ZrPCl (space group P3m1), ε_biax = +2.4% in the (0001) plane / PET-OMAD-S+D3(BJ) (machine-learned potential) / total energy per atom referenced to zero strain 9.471 meV per atom / ⟨σ_∥⟩ (tension positive) 2.841 GPa
ordered Ga0.75Al0.25As (space group Pm) / DFT-PBEsol / cell parameter a 6.940 Å / b 4.015 Å / c-axis length 13.21 Å / mass per unit volume 4.836 g/cm3 / mean nearest-neighbor separation 2.459 Å / cell angle beta (conventional cell) 90.00 °
ordered W0.5Mo0.5O3 (space group P4/n), uniaxial [100] strain of -1% / DFT-PBEsol / volume per atom 13.4 Å³ per atom
FeNi (space group P2/m), strained +1.5% in shear between [100] and [010] / DFT-PBE / mean nearest-neighbor separation 2.492 Å / shortest bond length from Ni to its first coordination sphere 2.485 Å / maximum distance from Ni to its first-shell neighbors 2.571 Å
YSc2InN4 (space group I-4m2), +1% biaxial strain in the (001) plane / DFT-PBE / volume per atom 12.9 Å³ per atom
Ni3PdGeSi3 (space group Pm) / DFT-r2SCAN / average DOS within approximately ±0.2 eV of the Fermi level 0.287 states/eV per atom
ZnAu (space group Pm-3m), in the unit cell of MnZn / DFT-PBEsol / average DOS within approximately ±0.4 eV of the Fermi level 0.219 states/eV per atom
Ti3Fe2Bi6O18 (space group Cm) / PBE+U / largest on-site spin moment 4.320 μB
ordered Cs0.25Rb0.75I0.5Br0.5 (space group I4/mmm) / HSE06@PBE / calculated smallest direct gap 4.747 eV
lanthanum dicarbide (space group I4/mmm), in the unit cell of YC2 / DFT-PBEsol (remark: without LO-TO splitting) / highest Γ-point phonon frequency 1744 cm^-1
Mg3SSe2 (space group P-3m1) / DFT (LDA) (remark: doubtful) / direction-averaged hole mass m_h (harmonic mean) 0.410 m0
SnNi2Mo (space group Fm-3m), ε_biax = +1.5% in the (001) plane / LDA (VWN) / magnetization M 0.15 μB/atom
Ti2PbBaO6 (space group P4/mmm) / DFT-r2SCAN / mass per unit volume 7.123 g/cm3 / mean nearest-neighbor separation 2.141 Å / cell parameter a 3.971 Å / c-axis length 7.929 Å / mean distance d_avg of the 12 nearest atoms from the Ba site 2.820 Å
cesium selenide (space group P63/mmc) / PET-MAD-S 1.6 (machine-learned potential) / elastic constant C44 9.74 GPa
PtIrSi2 (space group P21/m) / DFT-PBE / volume per atom 14.9 Å³ per atom
rutile-type silica, under 5 GPa / rigid-ion Morse (force field) / frequency of the lowest Γ-point optical mode (negative values denote imaginary frequencies) 272.7 cm^-1
ordered Sn0.5Ge0.5S2, 2D form, in the unit cell of SnGeSe4 / DFT-PBE / ionisation energy 6.86 eV
ordered SrZr0.5Ti0.5O3 (space group P4/mmm), under 10 GPa / PET-OMat-S (machine-learned potential) (remark: without LO-TO splitting) / highest Γ-point phonon frequency 866 cm^-1
fluorite-type cobalt disilicide / rSCAN / average DOS within approximately ±0.2 eV of the Fermi level 0.321 states/eV per atom / avg. Fermi velocity v_F 8.005 10⁵ m/s
ordered Mg0.5Cd0.5Se (space group I-42d) / DFT (LDA) / volume per atom 26.7 Å³ per atom
Al8CuRh2Ti (space group Cmmm), uniaxial [001] strain of +1.5% / DFT-PBE / volume per atom 18.0 Å³ per atom
Ta2W2Ge3Si5 (space group Pm) / PET-OMAD-S (machine-learned potential) (remark: without LO-TO splitting) / highest Γ-point phonon frequency 356 cm^-1
TiAs (space group Fm-3m) / SCAN / calculated band gap 0.00 eV; vs experiment: TiAs (P63/mmc): band gap = 0 eV (metallic, no gap)
Ba2TiPbO6 (space group Amm2), -1.5% biaxial strain in the (001) plane / DFT-r2SCAN / cell parameter a 8.037 Å / b 5.862 Å / c-axis length 6.080 Å / mass per unit volume 7.255 g/cm3 / mean nearest-neighbor separation 2.124 Å / shortest bond length from Ba to its first coordination sphere 2.819 Å